Simulation summary

PET-MAD-S 1.6 (machine-learned potential) run on Hg2AsF (R3m) (remark: without LO-TO splitting) finished: highest zone-center phonon frequency = 213 cm⁻¹
Stillinger-Weber (force field) run on CdHgS2 (#115) (remark: without LO-TO splitting) finished: highest zone-center phonon frequency = 368 cm⁻¹
revPBE run on trigonal Te (remark: doubtful: the differences between the cells may be largely numerical noise or rounding; without LO-TO splitting) finished: highest zone-center phonon frequency = 137 cm⁻¹ [experiment: highest zone-centre phonon = 142 cm⁻¹ (crystalline tellurium, Raman scattering)]
SevenNet-0 (machine-learned potential) run on TiTaAl4 (#74) (remark: without LO-TO splitting) finished: highest zone-center phonon frequency = 290 cm⁻¹
PET-OMat-S (machine-learned potential) run on AlGaNP (Pm), +2.25% shear strain between [001] and [100] (remark: without LO-TO splitting) finished: highest zone-center phonon frequency = 671 cm⁻¹
DFT (PBE) run on GeTiO3 (#99) (remark: without LO-TO splitting) finished: highest zone-center phonon frequency = 838 cm⁻¹
PBE+D3(BJ) run on In3PSb2 (#119), +1.5% biaxial strain parallel to (001), zero out-of-plane strain (remark: without LO-TO splitting) finished: highest zone-center phonon frequency = 261 cm⁻¹
rVV10 run on GaB3N2As2 (#25) (remark: without LO-TO splitting) finished: highest zone-center phonon frequency = 1378 cm⁻¹
MACE-MPA-0 (machine-learned potential) run on ScInGa2O6 (#164) (remark: without LO-TO splitting) finished: highest zone-center phonon frequency = 636 cm⁻¹
PET-OMat-S (machine-learned potential) run on TaMoCo6 (#123) (remark: without LO-TO splitting) finished: highest zone-center phonon frequency = 269 cm⁻¹
MACE-MPA-0 (machine-learned potential) run on Co2PdMn (#11) (remark: without LO-TO splitting) finished: highest zone-center phonon frequency = 225 cm⁻¹
WC run on MgZnSeTe (#25), biaxially strained by +0.5% in the (001) plane (remark: without LO-TO splitting) finished: highest zone-center phonon frequency = 278 cm⁻¹
DFT (PBEsol) run on MgCd2S3 (#44) (remark: without LO-TO splitting) finished: highest zone-center phonon frequency = 339 cm⁻¹
PET-MAD-S 1.6 (machine-learned potential) run on InGaPSb (#156) (remark: without LO-TO splitting) finished: highest zone-center phonon frequency = 306 cm⁻¹
SevenNet-l3i5 (machine-learned potential) run on Ti2TaAl3 (#123) (remark: without LO-TO splitting) finished: highest zone-center phonon frequency = 305 cm⁻¹
DFT (PBEsol) run on ScAlN2 (#123), +2.4% biaxial strain parallel to (100), zero out-of-plane strain (remark: without LO-TO splitting) finished: highest zone-center phonon frequency = 577 cm⁻¹